Calculated properties

P2Se5 (Fdd2, no. 43) by MS0 (remark: doubtful: it includes the strain energy of another functional's geometry) -> formation enthalpy -0.03 eV per atom
LaAu2AgZn2 (P-3m1, no. 164) by WC -> formation enthalpy -0.45 eV per atom
Ca2AgY (P4mm, no. 99) by PET-OMAD-S (machine-learned potential) -> cell volume per atom 30.7 Å³ per atom
Zr4CN3 (Amm2, no. 38), fixed Nb4CN3 cell by DFT (PBEsol) -> electronic DOS in a window of about ±0.2 eV centered on the Fermi energy 0.564 states/eV per atom
HgGeF6 (R-3m), on the lattice of HgHfF6 by DFT (r2SCAN) (remark: doubtful: it relaxed to a cell whose proportions differ from the given one's by over 8%; without LO-TO splitting) -> highest-frequency Γ mode without LO–TO splitting 690 cm-1
ilmenite-type CaSnO3, [11-20] axis strained uniaxially by -1% by DFT (r2SCAN) -> cell volume per atom 13.3 Å³ per atom [experiment: unstrained CaSnO3 (R-3): volume 13.29 Å³/atom (diffraction)]
Pd2Si (Immm, no. 71) by DFT (PBEsol) -> electronic DOS in a window of about ±0.2 eV centered on the Fermi energy 0.329 states/eV per atom, ⟨vF⟩ 8.439 10⁵ m/s, arithmetic mean of the Voigt and Reuss shear moduli 55.43 GPa, modulus of elasticity (Hill average) 151.4 GPa, Drude plasma energy ħω_p averaged over directions 7.127 eV, intraband plasma frequency ωp (E ∥ ab) 7.637 eV [experiment: Pd2Si (P-62m): plasma energy 2.8 eV (Drude fit to optical constants)]
MoRhPt (I4mm, no. 107) by PET-OMAD-S (machine-learned potential) -> cell volume per atom 14.5 Å³ per atom
VTa (Cmmm, no. 65) by DFT (r2SCAN) -> electronic DOS in a window of about ±0.2 eV centered on the Fermi energy 1.627 states/eV per atom, ⟨vF⟩ 4.061 10⁵ m/s, Drude plasma energy ħω_p averaged over directions 7.692 eV, ⟨ρλ⟩ (orientational average) 4.109 10⁻¹⁶ Ω m²
Sc2Se3 (Pnma, no. 62) by hybrid DFT (HSE06) -> cell volume per atom 21.1 Å³ per atom
AlN (Fm-3m, no. 225) by DFT (PBEsol) -> cell volume per atom 8.3 Å³ per atom [experiment: AlN (P63mc): volume 10.43 Å³/atom (diffraction)]
PtAu4 (I4/m, no. 87), (100)-plane biaxial strain: -0.75% by EAM (force field) (remark: without LO-TO splitting) -> highest-frequency Γ mode without LO–TO splitting 131 cm-1